Simulation summary

- silver hydrogen fluoride (R-3m): PBE shear modulus (VRH average) 4.98 GPa, polycrystalline Young's modulus (Hill) 14.29 GPa, elastic stiffness constant C<sub>11</sub> 41.21 GPa, elastic stiffness constant C<sub>12</sub> 30.74 GPa, elastic stiffness constant C<sub>13</sub> 34.63 GPa
- GaN (P63/mmc): r2SCAN shear modulus (VRH average) 88.79 GPa, polycrystalline Young's modulus (Hill) 225.8 GPa, energy relative to wurtzite 249.7 meV/atom, Poisson's ratio (Hill) 0.272, longitudinal sound speed in the polycrystalline material 6.764 km s⁻¹; vs measured: GaN (P63mc): shear modulus = 123 GPa (isotropic average of measured elastic constants), Young's modulus = 320 GPa; GaN (wurtzite, P63mc): Poisson's ratio = 0.23, longitudinal speed of sound = 8 km/s
- HgMgO<sub>2</sub> (P3m1): PBEsol shear modulus (VRH average) 16.38 GPa, polycrystalline Young's modulus (Hill) 46.59 GPa, elastic stiffness constant C<sub>11</sub> 117.1 GPa, elastic stiffness constant C<sub>12</sub> 75.85 GPa, elastic stiffness constant C<sub>13</sub> 84.02 GPa, elastic stiffness constant C<sub>33</sub> 214.4 GPa
- NiIrRu<sub>2</sub> (P3m1): PET-OMat-S (machine-learned potential) shear modulus (VRH average) 130.8 GPa, polycrystalline Young's modulus (Hill) 338.1 GPa, elastic stiffness constant C<sub>11</sub> 482.2 GPa, elastic stiffness constant C<sub>12</sub> 172.3 GPa, elastic stiffness constant C<sub>13</sub> 162.8 GPa, elastic stiffness constant C<sub>33</sub> 490.0 GPa
- PTaBr8 (P2/m): PBE+D3(BJ) shear modulus (VRH average) 9.64 GPa, polycrystalline Young's modulus (Hill) 24.03 GPa, Poisson's ratio (Hill) 0.247
- CoW<sub>15</sub> (Pm-3m): EAM (force field) shear modulus (VRH average) 147.8 GPa, polycrystalline Young's modulus (Hill) 378.5 GPa, elastic stiffness constant C<sub>11</sub> 473.6 GPa, elastic stiffness constant C<sub>12</sub> 194.1 GPa, elastic stiffness constant C<sub>44</sub> 153.4 GPa
- AlLa<sub>3</sub>O<sub>6</sub> (R-3): SevenNet-0 (machine-learned potential) shear modulus (VRH average) 37.28 GPa, polycrystalline Young's modulus (Hill) 101.2 GPa, elastic stiffness constant C<sub>11</sub> 197.8 GPa, elastic stiffness constant C<sub>12</sub> 97.18 GPa, elastic stiffness constant C<sub>13</sub> 93.66 GPa, elastic stiffness constant C<sub>33</sub> 127.7 GPa
- rock salt cadmium(II) oxide, lattice parameters set to CaO values: PET-MAD-S 1.6 (machine-learned potential) shear modulus (VRH average) 44.34 GPa, polycrystalline Young's modulus (Hill) 117.5 GPa, elastic stiffness constant C<sub>11</sub> 153.8 GPa, elastic stiffness constant C<sub>12</sub> 90.61 GPa, elastic stiffness constant C<sub>44</sub> 55.66 GPa, Poisson's ratio (Hill) 0.325